Calculated properties

r2SCANh gives BaCaTi2O6 [No. 123] a calculated smallest direct band-gap energy Eg,dir of 3.32 eV, a bandgap calculated with spin–orbit coupling (SOC) of 3.07 eV, a mass density of 5.12 g/cc and an E_hull (compound itself excluded from the hull) of 37 meV per atom.

HSE predicts that BiTiNbO6 [P1] has a calculated smallest direct band-gap energy Eg,dir of 3.77 eV and a bandgap calculated with spin–orbit coupling (SOC) of 3.40 eV.

HSE predicts that ZnPtO3 [R-3] has a calculated smallest direct band-gap energy Eg,dir of 3.50 eV.

r2SCANh predicts that PrLuO3 perovskite (remark: 4f levels left out) has a calculated smallest direct band-gap energy Eg,dir of 6.00 eV.

r2SCAN+U predicts that LiCrTiO4 (lithium chromium titanate) [No. 74] has a calculated smallest direct band-gap energy Eg,dir of 2.41 eV.

HSE gives Sr2SnO4 (strontium orthostannate) [No. 138] a calculated smallest direct band-gap energy Eg,dir of 4.64 eV, a mass density of 5.73 g/cc and an E_hull (compound itself excluded from the hull) of -13 meV per atom. When Sr2SnO4 (Cmce) is measured, the optical gap is 4.6 eV (roughly, at an unstated temperature, by optical absorption).

HSE predicts that orthorhombic antiperovskite Ba3SiO has a calculated smallest direct band-gap energy Eg,dir of 0.67 eV.

r2SCAN+U gives LaCrAsO6 [No. 9] a calculated smallest direct band-gap energy Eg,dir of 1.19 eV.

HSE predicts that LiInSi2O6 clinopyroxene has a calculated smallest direct band-gap energy Eg,dir of 5.82 eV, a bandgap calculated with spin–orbit coupling (SOC) of 5.68 eV, a mass density of 4.02 g/cc and an E_hull (compound itself excluded from the hull) of 5 meV per atom.

HSE gives lanthanum stannate pyrochlore a calculated smallest direct band-gap energy Eg,dir of 4.40 eV and a bandgap calculated with spin–orbit coupling (SOC) of 4.38 eV. In experiments on La2Sn2O7 (Fd-3m), the band gap is 4.3 eV (pyrochlore) and the band gap is 4.5 eV (pyrochlore).

r2SCANh predicts that Mg2GeSiN4 [No. 31] has a calculated smallest direct band-gap energy Eg,dir of 3.91 eV, a bandgap calculated with spin–orbit coupling (SOC) of 3.91 eV, a mass density of 3.86 g/cc and an E_hull (compound itself excluded from the hull) of 55 meV per atom.

HSE gives ordered ZnTe0.25Se0.75 [No. 215] a calculated smallest direct band-gap energy Eg,dir of 2.13 eV.

HSE gives ZnBeSe2 [No. 122] a calculated smallest direct band-gap energy Eg,dir of 3.58 eV and a bandgap calculated with spin–orbit coupling (SOC) of 3.44 eV.

HSE predicts that AgCuZnSnTe4 [No. 82] has a calculated smallest direct band-gap energy Eg,dir of 0.41 eV.

HSE gives Na2Mo2O7 (sodium dimolybdate) [No. 64] a calculated smallest direct band-gap energy Eg,dir of 4.73 eV, a mass density of 3.64 g/cc and an E_hull (compound itself excluded from the hull) of -26 meV per atom. As measured, it has a density of 3.53 g/cm³ (orthorhombic).

HSE predicts that chalcopyrite copper aluminum ditelluride has a calculated smallest direct band-gap energy Eg,dir of 2.20 eV. Experiment gives it a band gap of 2.06 eV (chalcopyrite, 300 K).

HSE gives La3O3Se [No. 148] a calculated smallest direct band-gap energy Eg,dir of 0.95 eV and a bandgap calculated with spin–orbit coupling (SOC) of 0.71 eV.

HSE gives AgIn2AsTe2 [No. 119] a calculated smallest direct band-gap energy Eg,dir of 0.49 eV, a mass density of 5.75 g/cc and an E_hull (compound itself excluded from the hull) of 13 meV per atom.

HSE gives Cd2SiO4 [Pnma] a calculated smallest direct band-gap energy Eg,dir of 3.42 eV, a mass density of 4.79 g/cc and an E_hull (compound itself excluded from the hull) of 7 meV per atom.

HSE gives SrSi2O5 [No. 15] a calculated smallest direct band-gap energy Eg,dir of 6.38 eV.

HSE gives SmMoO4F [No. 14] (remark: 4f levels left out) a calculated smallest direct band-gap energy Eg,dir of 5.60 eV.

HSE gives MgZn2Te3 [Cmc21] a calculated smallest direct band-gap energy Eg,dir of 2.61 eV.

HSE gives SnH6S2Cl6 [P321] a calculated smallest direct band-gap energy Eg,dir of 4.23 eV.

HSE predicts that BaAl2Ti2O8 [No. 147] has a calculated smallest direct band-gap energy Eg,dir of 6.68 eV, a bandgap calculated with spin–orbit coupling (SOC) of 6.58 eV, a mass density of 3.24 g/cc and an E_hull (compound itself excluded from the hull) of 22 meV per atom.